DFT results

When MgZn3O4 (R3m) is calculated with HSEsol, the calculated band gap is 2.71 eV. Experiment gives MgZn3O4 (alloy, P63mc) a band gap of 3.83 eV (film, optical absorption). We ran HSE06 on monoclinic Sc4CB (P2/m, #10) and found that its calculated band gap is 0.00 eV. When Cd5S4Te (R3m) is calculated with LDA, the calculated band gap is 0.00 eV. Experimentally, CdS0.8Te0.2 (alloy) has an optical gap of 2.0 eV (film, direct allowed transition, Tauc plot). We ran M11 on SrNiF6 (R-3m) (at 4 GPa) and found that its calculated band gap is 9.70 eV. When herzenbergite (tin monosulfide) (at p = 3 GPa) is calculated with HSE06, the calculated band gap is 0.94 eV. As measured, SnS (Pnma) at ambient pressure has a band gap of 1.1 eV. When stannite-type Cu2HgGeS4 ((110) biaxial strain, ε = +1%) is calculated with PBE0, the calculated band gap is 1.75 eV. Experimentally, unstrained Cu2HgGeS4 (high-temperature orthorhombic, Pmn21) has a band gap of 1.6 eV. We ran evGW@r2SCAN on rhombohedral Na4BaP2 (R-3m, #166) (at the lattice parameters of Na4BaAs2) and found that its calculated band gap is 1.48 eV. We ran MS-B86bl on tetragonal BeCl2 (beryllium chloride) (I-42d, #122) and found that its calculated band gap is 7.60 eV. We ran r2SCAN+rVV10 on rhombohedral RbMoF6 (R-3, #148) and found that its calculated band gap is 0.53 eV. When tetragonal MoZn2Al (P4/mmm, #123) (+1.5% shear deformation between [100] and [001]) is calculated with HSE06, the calculated band gap is 0.00 eV. We ran LDA on tetragonal ordered Mg0.5Zn0.5S (I41/amd, #141) (at the lattice parameters of MgCdS2) and found that its calculated band gap is 0.83 eV. When EuAgSF (P4/nmm) is calculated with LDA (VWN), the calculated band gap is 0.00 eV. We ran r2SCAN+SOC on PtCu (P4/nmm) and found that its calculated band gap is 0.00 eV. We ran HSE06 on triclinic Rb3ZnF6 (P-1, #2) and found that its calculated band gap is 0.00 eV. We ran GW (G0W0 from r2SCAN) on triclinic ZnTlAlSe3Te (P1, #1) ((001) biaxial strain, ε = -0.5%) and found that its calculated band gap is 1.54 eV. We ran DD-PBE0 on tetragonal Li2TlGaTe4 (I-4, #82) and found that its calculated band gap is 1.67 eV. We ran HSE06 on cubic Hf2MoPt (Fm-3m, #225) and found that its calculated band gap is 0.00 eV. When zinc-blende Si0.5Ge0.5 ([110] axis strained uniaxially by +0.75%) is calculated with WC, the calculated band gap is 0.41 eV. Experiment gives Si0.5Ge0.5 (alloy, amorphous) an optical gap of 1.43 eV (film, hydrogenated a-Si,Ge:H, about 50 at.% Ge, magnetron sputtered, Tauc plot). We ran GLLB-SC on tetragonal Rb2MgGeTe4 (I-42m, #121) (+1.6% biaxial strain in (100), no Poisson relaxation) and found that its calculated band gap is 1.82 eV. We ran PBEsol on hexagonal ZrNiAs (P63/mmc, #194) and found that its calculated band gap is 0.00 eV. When rhombohedral InGa2AlAs4 (R3m, #160) is calculated with SCAN, the calculated band gap is 0.28 eV. We ran MN15 on orthorhombic CdZn3Te3Se (Pmm2, #25) and found that its calculated band gap is 2.59 eV. We ran HSE06 on tetragonal YPt3Ge (P4mm, #99) and found that its calculated band gap is 0.00 eV. When Li2MgGeTe4 (I-4) (+2% biaxial strain in the (001) plane) is calculated with HSE06, the calculated band gap is 1.86 eV.